crystal & symmetry & system & method & remark & result & observed \\
\hline
magnesium boronitride (Mg$_{3}$BN$_{3}$) & P4/mmm, #123 & under 5 GPa pressure & r2SCAN & - & V/N 10.2 Å³/atom & Mg3BN3 (P63/mmc) at ambient pressure: volume 12.46 Å³/atom (diffraction) \\
SrCaAuSb & F$\bar{4}$3m, #216 & -0.75% uniaxial strain parallel to [100] & DD-r2SCANH & - & calculated direct gap E$_{g}$,dir 0.906 eV & - \\
YAuO$_{2}$ & R$\bar{3}$m, #166 & - & r2SCAN+D3(BJ)-ATM & - & E$_{form}$ -2.47 eV atom⁻¹ & - \\
Hf$_{2}$SSe$_{2}$Te & P3m1, #156 & +0.75% uniaxial strain parallel to [11$\bar{2}$0] & rVV10 & - & frequency of the lowest Γ-point optical mode (negative values denote imaginary frequencies) 20.67 cm⁻¹ & - \\
Si2CGe & P63mc & - & PBEsol & - & frequency of the lowest Γ-point optical mode (negative values denote imaginary frequencies) 64.96 cm⁻¹ & - \\
Al2Te3 & Imm2 & - & PBEsol & - & calculated band gap E$_{g}$ 0.77 eV & Al2Te3 (phase not stated): band gap 2.4 eV \\
Ta$_{4}$SiC$_{2}$Sb & P$\bar{6}$m2, #187 & - & rSCAN & - & electronic density of states near the Fermi level (within about 0.2 eV) 0.394 states/eV per atom & - \\
WPd$_{3}$ & I4/mmm, #139 & under 2.5 GPa pressure & EAM (force field) & without LO-TO splitting & highest optical phonon frequency at Γ 201 cm⁻¹ & - \\
TlCdFBr$_{2}$ & P2$_{1}$/m, #11 & (001) in-plane biaxial strain of -0.5% & r2SCAN+rVV10 & - & E(ε) − E(0) 0.169 meV per atom; mean biaxial stress (tension positive) -0.199 GPa & - \\
CsCl-type PdAl & - & - & HSE06 & - & E$_{form}$ -1.05 eV atom⁻¹ & PdAl (phase not stated): formation enthalpy -180 kJ/mol \\
AgMg2AlS4 & I-42m & - & PBEsol & - & E$_{form}$ -1.10 eV atom⁻¹ & - \\
anti-ThCr2Si2-type Gd$_{2}$BiO$_{2}$ & - & - & LDA & - & net spin moment 2.79 Bohr magnetons per atom & - \\
Nd$_{2}$BiO$_{2}$ & I4/mmm, #139 & - & PBEsol & - & V/N 21.0 Å³/atom & - \\
ScTiAl4 & F-43m & - & LDA & doubtful: it includes the strain energy of another functional's geometry & E$_{form}$ -0.43 eV atom⁻¹ & - \\
CdMg$_{3}$ZnS$_{2}$Te$_{3}$ & Cm, #8 & (001) in-plane biaxial strain of -2.4% & PBEsol & - & calculated direct gap E$_{g}$,dir 1.147 eV & - \\
Cd$_{2}$Zn$_{3}$STe$_{4}$ & R3m, #160 & - & PBEsol & - & c$_{33}$ 92.17 GPa; c$_{44}$ 16.57 GPa; Hill-averaged Poisson ratio 0.330; polycrystalline longitudinal elastic wave velocity v$_{l}$ 3.587 km/s; aggregate shear-wave velocity V$_{S}$ 1.807 km/s; θ$_{D}$ from the mean sound velocity 197.5 K & - \\